Task: estimate the DFT (PBE) result for the CoMo2(101) surface [I4/mcm, #140] (9.2 Å film).
Answer: density of states within about 0.2 eV of the Fermi level 1.217 states/eV per atom

Task: estimate the DFT (PBE) result for WNbTaP3 [P3m1, #156].
Answer: lattice constant a 3.297 Å and lattice constant c 9.868 Å

Q: What does r2SCAN meta-GGA give for a neutral vacant Zr site (Va_Zr) in NbZrHfN3 [Imm2, #44] (30-atom cell)?
A: The density of states within about 0.4 eV of the Fermi level is 0.304 states/eV per atom.

Q: What does DFT (PBEsol) give for the α-GeTe(11-20) surface (16.6 Å film)?
A: The calculated smallest direct gap is 0.591 eV.

Task: estimate the MACE-MPA-0+D3(BJ) (machine-learned potential) result for Hf2CuLiSe5 [Cmcm, #63].
Answer: bulk modulus 47 GPa

Task: estimate the DFT (PBEsol) result for a S atom occupying a Cl lattice site (S_Cl) (site 4 of 4) in ordered Hf0.5Zr0.5Cl4 [P1, #1] (1 in 24).
Answer: net spin moment of the cell 1 μB and largest spin moment on one atom 0.820 μB

Task: estimate the DFT (PBE) result for a two-dimensional structure of ordered PtSe0.75S1.25 (remark: doubtful).
Answer: electron affinity 4.43 eV

Task: estimate the DFT-LDA result for a sheet of Fe2PBr [P4mm] (2 layers) (remark: doubtful).
Answer: work function 5.58 eV

Task: estimate the r2SCAN meta-GGA result for Cd3TeSSe [Cm].
Answer: mean distance from S to its 4 nearest neighbours 2.580 Å and mean distance from Te to its 4 nearest neighbours 2.812 Å

Q: What does DFT (PBEsol) give for the D03 LaMg3(110) surface (10.5 Å film)?
A: The surface energy is 0.92 J/m².

Task: estimate the DFT (PBEsol) result for the Al4Mg(010) surface [P-1, #2] (18.8 Å film).
Answer: surface energy 1.01 J/m²

Task: estimate the r2SCAN+D3(BJ) result for the ordered Al0.5Ga0.5N(100) surface [P-4m2, #115] (11.0 Å film).
Answer: ionization energy 5.80 eV

Q: What does DFT (PBE) give for a Ge atom occupying an Al lattice site (Ge_Al) (next to 6 Al and 6 Ta) in Al5Ta3 [P4/mmm, #123] (1 in 20)?
A: The density of states within about 0.4 eV of the Fermi level is 0.467 states/eV per atom.

Q: What does TPSS give for a neutral C antisite on the Si site (C_Si) in NbSiC2 [P63mc, #186] (32-atom cell, from the pure elements) (remark: doubtful: it includes the strain energy of another functional's geometry)?
A: The formation energy is 4.05 eV.

Q: What does DFT (PBE) give for a neutral Mg interstitial (Mg_i) in Mg3AsSb [Pmm2, #25] (30-atom cell)?
A: The largest shift of a host atom is 0.259 Å.

Task: estimate the RPBE result for BPS2O2 [C2, #5] (remark: doubtful: it includes the strain energy of another functional's geometry).
Answer: formation energy -1.01 eV per atom

When AlN (P63mc) is measured, the ionisation energy is 9.5 eV (air-exposed epitaxial film, unchanged after sputter and anneal, synchrotron ARUPS).
Task: estimate the DFT (PBE) result for the (0001) surface of layered hexagonal AlN [P63/mmc] (10.4 Å film).
Answer: ionization energy 5.33 eV

Q: What does DFT-LDA give for SrBa2Si6 [P-3m1, #164] (remark: doubtful: it includes the strain energy of another functional's geometry)?
A: The formation energy is -0.43 eV per atom.

Task: estimate the PET-OMat-S (machine-learned potential) result for the AlCo3Fe2(110) surface [P4/mmm, #123] (4.0 Å film).
Answer: surface energy 2.15 J/m²

Q: What does DFT (PBEsol) give for the (100) surface of Ti2CSi [Imm2] (8.8 Å film)?
A: The density of states within about 0.2 eV of the Fermi level is 0.905 states/eV per atom.

Q: What does PBE+D3(BJ) give for a two-dimensional structure of ordered In0.25Ga0.75Se [Cm, #8] (2 layers) (remark: doubtful)?
A: The electron affinity is 4.16 eV.

When CuAlS2 (I-42d) is measured, a = 5.323 Å and the density is 3.47 g/cm³ (chalcopyrite).
Q: What does DFT (PBE) give for chalcopyrite CuAlS2 [I-42d]?
A: The lattice constant a is 5.336 Å, the lattice constant c is 10.55 Å, the density is 3.419 g/cm³, the mean distance to the nearest neighbour is 2.291 Å and the mean distance from Cu to its 4 nearest neighbours is 2.324 Å.

Task: estimate the r2SCAN meta-GGA result for a neutral vacant W site (Va_W) in ordered W0.5Mo0.5O3 [P4mm, #99] (32-atom cell) (remark: doubtful: the cell's symmetry or starting geometry may have kept it from a lower structure).
Answer: mean outward shift of the defect site's first shell of neighbours -0.401 Å and largest shift of a host atom 1.673 Å

Task: estimate the DFT (PBEsol) result for Sn substituting for In (site 1 of 3) in ScInN2 [Pmm2] (1 in 6).
Answer: substitution energy 0.84 eV